{"formula": "Janus SnSSe", "sg": "P3m1", "case": "sheet, 3 layers", "xc": "r²SCAN+D3(BJ)", "remark": "doubtful", "ionization potential [eV]": 5.99}
{"formula": "Cd₄ZnTe₅(112̄0) surface", "sg": "R3m", "case": "film thickness 6.8 Å", "xc": "PBEsol", "ionization potential [eV]": 5.26}
{"formula": "Hf₃ZrSe₈", "sg": "C2/m", "case": "two-dimensional crystal, 1 layer thick", "xc": "optB88-vdW", "ionization potential [eV]": 5.92}
{"formula": "lead telluride(110) surface", "sg": "Fm3̄m", "case": "film thickness 13.5 Å", "xc": "LDA", "ionization potential [eV]": 4.88, "observed": "PbTe (Fm-3m): ionisation energy = 4.9 eV (photoemission threshold)"}
{"formula": "Ge3Sn", "sg": "C2/m", "case": "(110) surface, 8.0 Å film, hydrogen-capped", "xc": "r²SCAN", "ionization potential [eV]": 4.87}
{"formula": "CdZnS₂(112̄0) surface", "sg": "R3m", "case": "film thickness 9.8 Å", "xc": "HSE06", "ionization potential [eV]": 6.71}
{"formula": "baddeleyite-type titanium dioxide(001) surface", "case": "film thickness 7.4 Å", "xc": "r²SCAN", "ionization potential [eV]": 8.05, "observed": "TiO2 (P42/mnm): ionisation energy = 7.36 eV (single crystal, (001) face, photoelectron spectroscopy)"}
{"formula": "zirconia", "case": "film with its surfaces parallel to the (101) planes, around 15 angstroms thick, outermost oxygen swapped out for selenium", "xc": "PBEsol", "ionization potential [eV]": 5.95}